When C2N2Nb3V (space group P3m1, No. 156) is calculated with BEEF-vdW, the atomic volume is 11 Å³ per atom.
When CuPt-type In0.5Al0.5P (uniaxial strain ∥ [0001]: -1%) is calculated with r²SCAN, the calculated E_gap is 1.7 eV. Experiment gives In0.5Al0.5P (alloy, F-43m) a smallest direct gap of 2.69 eV (film, 5 K).
When Cd3S4Se2Sn3 (space group P3m1, No. 156) (lattice parameters set to Pb3Sn3S4Se2 values) is calculated with HSE12s, the calculated Eg (direct) is 0.827 eV.
We ran r²SCANh on SrBi2ZrO6 (space group R3) (at 4 GPa) and found that its calculated Eg (direct) is 4.186 eV.
When Fe2Co (space group C2/m) is calculated with DFT-LDA, the electronic density of states near the Fermi level (within about 0.4 eV) is 0.918 states/eV per atom, the spin polarization near EF is -25.73 % and the maximum local spin moment is 2.477 μB.
We ran LDA (VWN) on AgNiY (space group Imma, No. 74) and found that its calculated E_gap is 0.0 eV.
When F6LiNaPd (space group P312, No. 149) is calculated with SevenNet-0 (machine-learned potential), the atomic volume is 13 Å³ per atom.
When germanium(IV) selenide (GeSe2) (space group Fdd2, No. 43) is calculated with MACE-MPA-0 (machine-learned potential) (remark: without LO-TO splitting), the highest-frequency Γ mode without LO–TO splitting is 287 cm⁻¹.